First-principles data

crystal	symmetry	system	expt.	functional	remark	result
Ba2In	P-62m	-	-	r2SCAN+SOC	-	formation energy -0.41 eV per atom
TiAs$_{4}$	Cmmm	-	-	r2SCAN+D3(BJ)	-	density of states within about 0.4 eV of the Fermi level 0.420 states/eV per atom; shear modulus (Hill average) 49.28 GPa; Young's modulus (Hill average) 124.6 GPa; Poisson's ratio (Hill average) 0.264
BaSrZr2O6	Imm2	+2% uniaxial strain along [100]	-	AM05	-	electron effective mass 0.68 electron masses
VTa$_{2}$	I4/mmm	-	-	r²SCAN	-	volume 16.5 Å³ per atom
HgSe	P3221	+2.4% uniaxial strain along [1-100]	unstrained HgSe (tiemannite, F-43m): density 8.266 g/cm³	HSE06	-	lattice constant a 4.602 Å; lattice constant c 9.907 Å; density 7.779 g/cm³; mean distance to the nearest neighbour 2.489 Å; shortest distance from Hg to its first shell of neighbours 2.487 Å; longest distance from Hg to its first shell of neighbours 2.493 Å
Hf5TiRh8In2	P2/m	+1.2% biaxial strain in the (100) plane	-	r²SCAN	-	volume 17.1 Å³ per atom
UAu2	Cmmm	+2% biaxial strain in the (001) plane	unstrained UAu2 (P6/mmm): ordered moment 1 μB (for U, 2 K, magnetometry and neutron diffraction)	r2SCAN-L	doubtful: the cells may be in different spin or electronic states, so their differences needn't come from the stated change	density of states within about 0.4 eV of the Fermi level 1.255 states/eV per atom; largest spin moment on one atom 2.880 μB
Au$_{2}$Ti	I4/mmm	[100]–[001] shear strain: +3.6%	-	MACE-MPA-0 (machine-learned potential)	-	energy relative to the unstrained cell 5.030 meV/atom; shear stress 2.598 GPa
LaV2Si2C	P4/mmm	on the lattice of LaW2Si2C	-	vdW-DF2	-	density of states within about 0.2 eV of the Fermi level 0.855 states/eV per atom
B5N4P	I-4m2	-	-	MACE-MPA-0 (machine-learned potential)	doubtful: it relaxed to a cell whose proportions differ from the given one's by over 8%	elastic constant C44 235.9 GPa; Poisson's ratio (Hill average) 0.235; Vickers hardness (empirical estimate) 31.52 GPa; longitudinal speed of sound in a polycrystal 13.36 km/s; transverse speed of sound in a polycrystal 7.865 km/s; elastic Debye temperature 1360 K
In$_{6}$Co	P4/mmm	-2% uniaxial strain parallel to [100]	-	HISS	-	calculated band gap 0.00 eV
Cd$_{2}$Hg$_{2}$S$_{2}$TeSe	P4/mmm	-	-	r²SCAN	-	density of states within about 0.2 eV of the Fermi level 0.266 states/eV per atom
CrAsSiO	Pmmn	ferromagnetic alignment	-	LDA	doubtful	density of states within about 0.4 eV of the Fermi level 0.406 states/eV per atom
SnF$_{4}$	C2/c	-	-	evGW0@PBEsol	-	calculated smallest direct gap 6.838 eV
CS$_{2}$	Pbcn	-	-	GLLB-SC	-	hole mass (harmonic mean over directions) 1.611 m_e
CuCo$_{2}$VZr$_{2}$	P$\bar{1}$	-	-	r2SCAN+rVV10	-	density of states within about 0.4 eV of the Fermi level 0.994 states/eV per atom; energy relative to the C2/m order 0.028 meV/atom